Simulation summary

Sc$_2$Te (space group P6$_3$mc) by PBEsol => density of states within about 0.2 eV of the Fermi level 1.363 states/eV per atom, shear modulus (Hill average) 24.27 GPa, Young's modulus (Hill average) 64.12 GPa, elastic constant C11 80.07 GPa, elastic constant C12 46.03 GPa, elastic constant C13 46.43 GPa
FrLuO$_2$ (space group P6$_3$/mmc) by r2SCAN => density 9.674 g/cm³, mean distance to the nearest neighbour 2.505 Å, lattice constant a 3.509 Å, lattice constant c 13.84 Å, mean distance from the O site to its 3 nearest neighbours 2.299 Å
Cd$_2$Mg$_3$S$_3$Se$_2$ (space group R3m) by LDA => elastic Debye temperature 235.2 K
nickel thiogallate (space group C2/m), -4.5% uniaxial strain along [010] by rVV10 => magnetic moment 0.0 μB/atom
alpha-PbO2 (space group Pbcn), +1.2% shear strain between [001] and [100] by r2SCAN (remark: without LO-TO splitting) => highest zone-center phonon 623 cm-1 [experiment: unstrained PbO2 (P42/mnm): highest zone-centre phonon = 653 cm⁻¹ (Raman)]
Mg$_2$In$_3$AlO$_8$ (space group R-3m) by r2SCAN (remark: without LO-TO splitting) => highest zone-center phonon 640 cm-1
CaMg$_2$Zn$_3$ (space group P4/mmm) by HSE06 => bulk modulus 41 GPa
CrSn$_4$ (space group Im-3m) by HISS (remark: without LO-TO splitting) => highest zone-center phonon 237 cm-1
Ba$_2$Y$_2$LiAg$_3$ (space group I4mm), -1.5% uniaxial strain along [001] by r2SCAN => volume 29 Å³/atom
TaTiMo$_2$ (space group Cmmm) by EAM (force field) => volume 17 Å³/atom
KRhSe2 (space group P-3m1), on the lattice of KRhS2 by r2SCAN (remark: without LO-TO splitting) => highest zone-center phonon 272 cm-1
InGa3Sb3As (space group P3m1) by LDA => density of states within about 0.2 eV of the Fermi level 0.060 states/eV per atom